L12 Fe3Ge, -1% uniaxial strain along [111] | HSE06 | V/N: 12.7 A^3/atom [experiment: unstrained Fe3Ge (P63/mmc): volume 12.21 Å³/atom (diffraction)]
K2Mg2PBi [P4mm, #99] | PBEsol | average electron effective mass: 0.12 mₑ
SrRhZn [P4/nmm, #129] | sX-LDA | calculated energy gap: 0.00 eV
ordered Ba0.8Sr0.2O [I4/m, #87], +1.12% shear strain between [110] and [001] | r2SCAN+D4 | energy relative to the unstrained structure: 0.293 meV atom⁻¹ | σ_shear: 0.412 GPa
MgPbCdSnTe4 [P2/m, #10] | r2SCAN | crystal density: 6.614 g/cm^3 | mean nearest-neighbour distance: 3.081 Å | unit-cell edge length a: 7.654 Å | b-axis lattice constant: 4.418 Å | c: 7.666 Å | lattice angle β of the conventional cell: 109.5 °
YZr2Cu [P4mm, #99] | MACE-MPA-0 (machine-learned potential) | ΔEf: -0.07 eV/atom
zinc-blende CdTe [F-43m], -0.8% uniaxial strain along [110] | DD-RSH-CAM+SOC | calculated energy gap: 1.49 eV [experiment: unstrained CdTe (β, F-43m): band gap 1.44 eV (300 K)]
NaLi2BiBr6 [R-3, #148], +0.75% biaxial strain in the (0001) plane | PBEsol | V/N: 29.0 A^3/atom
TiSn2Se6 [C2/m], -3% biaxial strain in the (001) plane, other dimensions held | MS1 | density of electronic states g(E) within roughly 0.2 eV on either side of the Fermi level: 0.140 states/eV per atom
BeHgCdS3 [Imm2] | SevenNet-0 (machine-learned potential) | V/N: 22.0 A^3/atom
InGaSe2Te [Cm, #8], -1.5% biaxial strain in the (001) plane | optPBE-vdW | lowest optical phonon frequency at Γ (imaginary shown as negative): 10.09 cm-1
IrRu [I4_1/amd, #141] | PBEsol+DMFT | maximum long-time d-shell magnetic moment in the paramagnetic phase: 0.118 μB | maximum short-time (τ = 0) d-shell moment: 1.574 μB | mass enhancement factor: 1.116
Y2ZnPd3 [R-3m] | MS1 | calculated energy gap: 0.00 eV
AgAlTe2 [P42/m] | PBEsol+D3(BJ) | V/N: 29.0 A^3/atom [experiment: AgAlTe2 (I-42d): volume 29.31 Å³/atom (diffraction)]
LaGa6Pd [P4/mmm] | BEEF-vdW | ΔEf: -0.50 eV/atom
Cd2Zn2Se3Te [Pm, #6] | WC (remark: doubtful: it includes the strain energy of another functional's geometry) | ΔEf: -0.53 eV/atom
Sc2PtAg [P4/mmm, #123] | HSE12s | GH: 38.47 GPa | E_VRH: 102.6 GPa | elastic modulus C11: 155.8 GPa | elastic modulus C12: 86.01 GPa | elastic modulus C13: 85.46 GPa | elastic modulus C33: 113.6 GPa
AgGaZn5 [P4/mmm, #123] | r2SCAN | V/N: 16.2 A^3/atom
GeFBr [Pmn2_1, #31] | rVV10 (remark: without LO-TO splitting) | highest Γ-point phonon frequency: 423 cm-1
Ga2SSe2 [Imm2] | HSE06 | calculated energy gap: 2.38 eV
FeBe3 [P4/mmm], -0.8% uniaxial strain along [110] | r2SCAN (remark: not the ground state) | density of electronic states g(E) within roughly 0.4 eV on either side of the Fermi level: 0.348 states/eV per atom | maximum zone-centre vibrational frequency of the computational cell: 618.8 cm-1 | maximum local spin moment: 1.687 μB | energy relative to the unstrained structure: 0.440 meV atom⁻¹ | uniaxial normal stress (compression negative): -1.959 GPa
Cu2TiSnO6 [Pmm2] | PBEsol (remark: not the ground state) | maximum local spin moment: 0.671 μB
TeAsI [P3m1] | rVV10 | V/N: 32.9 A^3/atom
NiPdIn4 [P4/mmm, #123] | r2SCAN | maximum zone-centre vibrational frequency of the computational cell: 184.9 cm-1 | excess enthalpy over a mechanical mixture of Fm-3m PdIn2 and Fm-3m NiIn2: 1.640 meV atom⁻¹
BaNbP2O8 [C2/m, #12], +0.75% uniaxial strain along [100] | PBEsol (remark: without LO-TO splitting) | highest Γ-point phonon frequency: 1155 cm-1
CsCuCdTe2 [Cmme, #67] | PBEsol | hole effective mass (harmonic mean over directions): 0.673 mₑ | GH: 7.43 GPa | E_VRH: 19.45 GPa | νH: 0.310 | polycrystalline longitudinal sound velocity: 2.202 km s⁻¹
Cs2SF4Cl2 [I4/m] | PBEsol+D3(BJ) (remark: doubtful: it includes the strain energy of another functional's geometry) | ΔEf: -1.90 eV/atom
MgSnO3 (magnesium metastannate) [P2_1/m, #11], -0.8% uniaxial strain along [010] | HSE06 | calculated direct gap Eg,dir: 4.246 eV | energy relative to the unstrained structure: 0.597 meV atom⁻¹ | uniaxial normal stress (compression negative): -1.843 GPa
C6Br4O6Ru2 [C2/m] | HSE06+D3(BJ) | V/N: 19.5 A^3/atom
RbK2ReO4 [I-4, #82], +1.6% biaxial strain in the (001) plane | r2SCAN | V/N: 19.5 A^3/atom
Ta3NbAs4 [C2] | PET-OMat-S (machine-learned potential) | GH: 91.55 GPa | E_VRH: 233.2 GPa | maximum zone-centre vibrational frequency of the computational cell: 284.3 cm-1 | excess enthalpy over a mechanical mixture of I41md TaAs and I41md NbAs: 0.647 meV atom⁻¹ | νH: 0.274 | polycrystalline longitudinal sound velocity: 5.174 km s⁻¹
RuIr3 [Fmmm, #69] | MACE-MPA-0 (machine-learned potential) | V/N: 14.3 A^3/atom